{"compound": "half-Heusler IrMnSb", "method": "r²SCAN", "modulus of rigidity [GPa]": 47, "Young's modulus [GPa]": 127}
{"compound": "tetragonal LuCuAs2 (lutetium copper arsenide)", "space_group": "P4/nmm", "method": "r²SCAN", "modulus of rigidity [GPa]": 49, "Young's modulus [GPa]": 125}
{"compound": "dolomite-type BaTiB2O6", "space_group": "R-3", "method": "r2SCAN+rVV10", "modulus of rigidity [GPa]": 49, "Young's modulus [GPa]": 129}
{"compound": "hexagonal TiCr2AlC2 (titanium chromium aluminum carbide)", "space_group": "P6_3/mmc", "method": "r²SCAN", "modulus of rigidity [GPa]": 135, "Young's modulus [GPa]": 318, "observed": "shear modulus 133 GPa (ceramic), Young's modulus 315 GPa (ceramic)"}
{"compound": "tetragonal Gd6Hg2N (gadolinium mercury nitride)", "space_group": "P4/mmm", "method": "r²SCAN", "modulus of rigidity [GPa]": 27, "Young's modulus [GPa]": 71}
{"compound": "triclinic Y4B3C4", "space_group": "P-1", "system": "no spin", "method": "r²SCAN", "modulus of rigidity [GPa]": 46, "Young's modulus [GPa]": 120}
{"compound": "hexagonal MgB2", "method": "r²SCAN", "modulus of rigidity [GPa]": 128, "Young's modulus [GPa]": 300, "observed": "shear modulus 115.3 GPa (ceramic, resonant ultrasound spectroscopy), Young's modulus 273.5 GPa (ceramic, resonant ultrasound spectroscopy)"}
{"compound": "CaRu4Ge4Sb2", "space_group": "I-42m", "system": "no spin", "method": "r²SCAN", "modulus of rigidity [GPa]": 86.5, "Young's modulus [GPa]": 216}
{"compound": "triclinic RbAg3Te2 (rubidium silver telluride)", "space_group": "P-1", "method": "r2SCAN+rVV10", "modulus of rigidity [GPa]": 11.9, "Young's modulus [GPa]": 31.5}
{"compound": "rhombohedral Be2BO3Br", "space_group": "R-3c", "method": "r²SCAN", "modulus of rigidity [GPa]": 42, "Young's modulus [GPa]": 109}
{"compound": "trigonal NaLi2YP2 (sodium lithium yttrium phosphide)", "space_group": "P-3m1", "method": "r²SCAN", "modulus of rigidity [GPa]": 47.7, "Young's modulus [GPa]": 108}
{"compound": "PtCd", "space_group": "P4/mmm", "method": "r²SCAN", "modulus of rigidity [GPa]": 54, "Young's modulus [GPa]": 145}
{"compound": "hexagonal NbMoBe4C4 (niobium molybdenum beryllium carbide)", "space_group": "P6_3/mmc", "method": "r²SCAN", "modulus of rigidity [GPa]": 237, "Young's modulus [GPa]": 547}
{"compound": "monoclinic Ni2CdB (nickel cadmium boride)", "space_group": "C2/m", "method": "r²SCAN", "modulus of rigidity [GPa]": 58, "Young's modulus [GPa]": 156}
{"compound": "CsCl-type NiTi", "method": "r²SCAN", "modulus of rigidity [GPa]": 35, "Young's modulus [GPa]": 97, "observed": "Young's modulus 83 GPa (austenite); NiTi (phase not stated): shear modulus 27 GPa (parent (austenite) phase)"}
{"compound": "cubic antiperovskite ZnNi3N", "method": "r²SCAN", "modulus of rigidity [GPa]": 77, "Young's modulus [GPa]": 206}
{"compound": "tetragonal Pt2ZnGa3 intermetallic", "space_group": "P-4m2", "method": "r²SCAN", "modulus of rigidity [GPa]": 19.9, "Young's modulus [GPa]": 56.9}
{"compound": "hexagonal W3Re3Be2Si (tungsten rhenium beryllium silicide)", "space_group": "P-62m", "method": "r²SCAN", "modulus of rigidity [GPa]": 144, "Young's modulus [GPa]": 372}
{"compound": "trigonal K3ErV2O8 (potassium erbium vanadium oxide)", "space_group": "P-3m1", "method": "r2SCAN+rVV10", "modulus of rigidity [GPa]": 31, "Young's modulus [GPa]": 77}
{"compound": "monoclinic Na2OHI", "space_group": "C2/m", "method": "PBE", "modulus of rigidity [GPa]": 3, "Young's modulus [GPa]": 8}
{"compound": "rhombohedral Hf3Hg intermetallic", "space_group": "R3m", "method": "r²SCAN", "modulus of rigidity [GPa]": 57, "Young's modulus [GPa]": 145}
{"compound": "tetragonal GdFe2B2 (gadolinium iron boride)", "space_group": "I4/mmm", "method": "r²SCAN", "modulus of rigidity [GPa]": 78, "Young's modulus [GPa]": 197}
{"compound": "Zr2Hg3Cd3", "space_group": "R-3m", "method": "r²SCAN", "modulus of rigidity [GPa]": 29, "Young's modulus [GPa]": 79}
{"compound": "CaNi4Si2", "space_group": "P42/mnm", "method": "r²SCAN", "modulus of rigidity [GPa]": 73.7, "Young's modulus [GPa]": 190}